Calculated properties

Within r²SCANh, LaInH6 in R-3 is found to have a computed E_gap of 2.7 eV.

Within HSE06, stibiotantalite (TaSbO4) is found to have a computed E_gap of 4.2 eV. In experiments on it, the band gap is 3.7 eV (powder, diffuse reflectance).

CdSn9Sb2O24 in P2 was studied in DD-r²SCANH with spin-orbit coupling, where its computed E_gap equals 3.6 eV.

hafnium nitride iodide in Cmcm was studied in HSE06, where its computed E_gap equals 2.7 eV.

Cd2ZrF8·6H2O in C2/c was studied in r²SCAN+rVV10, where its computed E_gap equals 5.3 eV.

LuTeI in Cmcm was studied in DD-r²SCANH with spin-orbit coupling, where its computed E_gap equals 2.4 eV.

Within r²SCAN+rVV10, NbCs3Se2S2 in Fmm2 is found to have a computed E_gap of 2.6 eV.

Within HSE06, cadmium germanium nitride in I-42d is found to have a computed E_gap of 2.0 eV.

Within HSE06, magnesium bromide in P-3m1 is found to have a computed E_gap of 5.5 eV. In the lab, it shows a band gap of 8.2 eV.

Within DD-RSH-CAM with spin-orbit coupling, MgIn2Se4 in P21/m is found to have a computed E_gap of 2.2 eV.

RuMg2H6 in Fm-3m was studied in HSE06, where its computed E_gap equals 4.5 eV.

Within HSE06, Sn2CdCaO6 in R3 is found to have a computed E_gap of 3.2 eV.